{"formula": "monoclinic CuMnO2", "xc": "vdW-DF-cx", "E_form [eV/atom]": -1.27}
{"formula": "Pd2ZrGa", "sg": "Fm-3m", "xc": "MS2", "cell length a [Å]": 6.385, "measured": "a = 6.375 Å (polycrystal, powder XRD)"}
{"formula": "Ba3Ho2P4S16", "sg": "Pbcn", "xc": "revPBE+D3", "atomic volume [Å3/atom]": 23.7, "measured": "volume = 24.58 Å³/atom (293 K, diffraction)"}
{"formula": "BiMnO3", "sg": "C2/c", "xc": "SCAN", "remark": "without LO-TO splitting", "ω_max(Γ) [cm-1]": 586, "measured": "highest zone-centre phonon = 637.4 cm⁻¹ (300 K, Raman scattering)"}
{"formula": "LiMgVO4", "sg": "Cmcm", "xc": "HSEsol", "cell length a [Å]": 5.578, "length of lattice vector b [Å]": 8.504, "unit-cell parameter c [Å]": 6.173, "measured": "a = 5.628, b = 8.612, c = 6.238 Å (293 K, diffraction, on the paper's own axes)"}
{"formula": "HfB2O5", "sg": "P21/c", "xc": "r²SCAN0", "atomic volume [Å3/atom]": 8.4}
{"formula": "Cu2MnIn", "sg": "Fm-3m", "xc": "r²SCANh", "atomic volume [Å3/atom]": 14.9, "measured": "volume = 14.80 Å³/atom (diffraction)"}
{"formula": "A15 Cr3Si", "xc": "r2SCAN", "E_form [eV/atom]": -0.16, "measured": "formation enthalpy = -30 kcal/mol (298 K)"}
{"formula": "Yb2CdS4 thiospinel", "xc": "HSE06", "theoretical min. direct gap [eV]": 2.14, "measured": "band gap = 2.4 eV (powder, 300 K, optical)"}
{"formula": "permingeatite (Cu3SbSe4)", "xc": "revPBE+D3", "atomic volume [Å3/atom]": 21.9, "measured": "volume = 22.59 Å³/atom (diffraction)"}
{"formula": "high-temperature Ru2Ge3", "xc": "r²SCAN-L", "E_form [eV/atom]": -0.27}
{"formula": "triclinic CuWO4", "sg": "P-1", "xc": "BEEF-vdW", "spin moment per Cu atom [Bohr magnetons]": 0.57, "measured": "ordered moment = 0.67 μB (for Cu)"}
{"formula": "seligmannite (PbCuAsS3)", "xc": "HSE06+D3", "atomic volume [Å3/atom]": 21.4, "measured": "volume = 22.44 Å³/atom (diffraction)"}
{"formula": "Th2Se5", "sg": "Pbcn", "xc": "HSE06, corrected for spin-orbit coupling", "theoretical VBM–CBM gap [eV]": 1.48}
{"formula": "NaCaB5O6(OH)6·5H2O", "sg": "P-1", "xc": "revPBE+D3, Reuss's bound, as under hydrostatic pressure", "B0 [GPa]": 35}
{"formula": "NaAsS2", "sg": "P2_1/c", "xc": "BEEF-vdW", "atomic volume [Å3/atom]": 24.9, "measured": "volume = 23.13 Å³/atom (diffraction)"}
{"formula": "monoclinic WO2", "sg": "P2_1/c", "xc": "BLYP", "magnetic moment per atom [Bohr magnetons per atom]": 0.00}
{"formula": "monoclinic Ga2Se3", "xc": "vdW-DF2", "E_form [eV/atom]": -0.57, "measured": "Ga2Se3 (phase not stated): formation enthalpy = -405.85 kJ/mol (298 K)"}
{"formula": "Cs2Hg6S7", "sg": "P4_2nm", "xc": "PBE+D3", "cell length a [Å]": 14.067, "unit-cell parameter c [Å]": 4.184, "measured": "a = 14.063, c = 4.189 Å (tetragonal, 215 K)"}
{"formula": "RbSc(SeO3)2", "sg": "P63mc", "case": "on the r2SCAN structure", "xc": "r²SCAN with independent particles and HSE06's gap, where absorption reaches 1 per μm", "theoretical optical band gap energy [eV]": 6.13, "measured": "optical gap = 4.9 eV (298 K, UV-vis diffuse reflectance)"}
{"formula": "thiospinel MnCr2S4", "xc": "LDA", "spin moment per Mn atom [Bohr magnetons]": 3.35, "spin moment per Cr atom [Bohr magnetons]": 2.25, "measured": "ordered moment = 4.7 μB (powder, for Mn, 4.2 K, neutron diffraction), ordered moment = 3 μB (powder, for Cr, 4.2 K, neutron diffraction)"}
{"formula": "A15 Zr3Au", "xc": "r²SCAN+D3", "atomic volume [Å3/atom]": 20.5, "measured": "volume = 20.64 Å³/atom (diffraction)"}
{"formula": "Sr2ZnSn2OS6", "sg": "P-42_1m", "xc": "PBE0", "atomic volume [Å3/atom]": 25.1}
{"formula": "perovskite YTiO3", "sg": "Pnma", "xc": "MS2", "remark": "without LO-TO splitting", "ω_max(Γ) [cm-1]": 622, "measured": "highest zone-centre phonon = 650 cm⁻¹ (single crystal, 80 K, polarized Raman scattering)"}
{"formula": "rock-salt SrSe", "xc": "PBEsol", "high-frequency dielectric constant": 5.39, "measured": "electronic permittivity = 4.24"}
{"formula": "Ba5(BO3)3F", "sg": "Pnma", "xc": "r2SCAN", "atomization energy per atom [eV/atom]": 6.21}
{"formula": "Pt2Si", "sg": "I4/mmm", "xc": "r²SCANh", "atomic volume [Å3/atom]": 15.3, "measured": "volume = 15.49 Å³/atom (diffraction)"}
{"formula": "In(OH)3", "sg": "R-3", "xc": "MS2", "atomic volume [Å3/atom]": 9.2}
{"formula": "AlSb", "xc": "r²SCAN+rVV10", "ω_max(Γ) with LO-TO splitting [cm-1]": 336, "zone-centre longitudinal optic mode frequency [cm-1]": 336, "measured": "zone-centre LO phonon = 340 cm⁻¹ (zincblende)"}
{"formula": "monteponite (CdO)", "xc": "RPBE", "zone-center TO phonon frequency [cm-1]": 207, "measured": "zone-centre TO phonon = 270 cm⁻¹ (cubic)"}
{"formula": "CsCeCdSe3", "sg": "Cmcm", "xc": "revPBE", "atomic volume [Å3/atom]": 36.8, "measured": "volume = 32.91 Å³/atom (153 K, diffraction)"}
{"formula": "NaLuS2", "sg": "R-3m", "xc": "HSE06", "atomic volume [Å3/atom]": 21.8, "measured": "volume = 21.49 Å³/atom (293 K, diffraction)"}